Calculated properties

DFT (r2SCAN) gives barium terbium niobium oxide (Ba2TbNbO6) (I4/m) a static dielectric constant κ of 43.6. Experimentally, Ba(Tb0.5Nb0.5)O3 (alloy) has a static permittivity of 39 (ceramic, microwave frequency).
B3LYP predicts that cotunnite-type SnCl2 (structure relaxed with r2SCAN+rVV10) (remark: it relaxed far from the starting structure) has a theoretical smallest valence-to-conduction band separation at the same k-point of 4.63 eV. In experiments on it, the band gap is 3.9 eV.
DFT (PBE) gives Tl4Ta2S11 (P-1) a volume of 28.6 Å^3/atom. As measured, it has a volume of 25.74 Å³/atom (diffraction).
rev-vdW-DF2 gives alpha-B6O a bulk elastic modulus of 229 GPa. As measured, it has a bulk modulus of 230 GPa (polycrystal).